Computed values

HfTiMoNi (P4mm, no. 99); r2SCAN (remark: without LO-TO splitting); top zone-centre optical mode: 274 cm^-1
Pt4Pd3Si (I4/mmm); r2SCAN (remark: without LO-TO splitting); top zone-centre optical mode: 250 cm^-1
SF6 (Im-3m), at 8 GPa; CHGNet 0.3.0+D3(BJ) (machine-learned potential) (remark: without LO-TO splitting); top zone-centre optical mode: 818 cm^-1
YAP (yttrium monoaluminate), -1.2% uniaxial strain along [100]; PBEsol (remark: without LO-TO splitting); top zone-centre optical mode: 724 cm^-1
Ti3N (Cmmm), on the lattice of Ti3O; MACE-MPA-0 (machine-learned potential) (remark: without LO-TO splitting); top zone-centre optical mode: 530 cm^-1
caesium tetrachlorozincate (I4/mmm, no. 139); PBEsol+D3 (remark: without LO-TO splitting); top zone-centre optical mode: 232 cm^-1
Rb2CdZrO4 (I-4); PBEsol (remark: without LO-TO splitting); top zone-centre optical mode: 721 cm^-1
Pt$_2$CuIn (Fm-3m, no. 225); HSE06 (remark: without LO-TO splitting); top zone-centre optical mode: 178 cm^-1
LiZnAsO$_4$ (I-4, no. 82); PBEsol (remark: without LO-TO splitting); top zone-centre optical mode: 787 cm^-1
LaIBr$_2$ (Cmc2$_1$, no. 36), +2% uniaxial strain along [100], other dimensions held; rVV10 (remark: without LO-TO splitting); top zone-centre optical mode: 153 cm^-1
CoPtNi$_2$ (P4/mmm, no. 123); HSE06 (remark: doubtful: it relaxed to a cell whose proportions differ from the given one's by over 8%; without LO-TO splitting); top zone-centre optical mode: 249 cm^-1
molybdenum monophosphide (Pnma, no. 62); PBEsol (remark: without LO-TO splitting); top zone-centre optical mode: 414 cm^-1; vs observed: MoP (P-6m2): highest zone-centre phonon 409 cm⁻¹ (single crystal, Raman at room temperature)
LaScPt$_2$Zn (I-4m2, no. 119), -1.5% biaxial strain in the (001) plane; HSE06 (remark: without LO-TO splitting); top zone-centre optical mode: 248 cm^-1
Ti$_2$RhNi (P4/mmm, no. 123); PBEsol (remark: without LO-TO splitting); top zone-centre optical mode: 304 cm^-1
CsYO$_2$ (R-3m, no. 166); SG4 (remark: without LO-TO splitting); top zone-centre optical mode: 457 cm^-1
TaAu (Cmme, no. 67), at 10 GPa; PBEsol (remark: without LO-TO splitting); top zone-centre optical mode: 202 cm^-1